Simulation summary

r2SCANh gives erbium chloride in C2/m (remark: 4f levels left out) a theoretical E_g of 6.3 eV.
HSE06 with spin-orbit coupling predicts that Bi3O4Cl in C2/c (structure from r2SCAN relaxation) has a theoretical E_g of 3.4 eV. In the lab, it shows a band gap of 3.16 eV (powder, optical absorption edge).
r2SCAN0 predicts that Yb2Ti2O7 in Fd-3m has a theoretical E_g of 5.6 eV.
r2SCANh predicts that AgPd(IO3)3 in P-1 (structure from r2SCAN relaxation) has a theoretical E_g of 2.8 eV.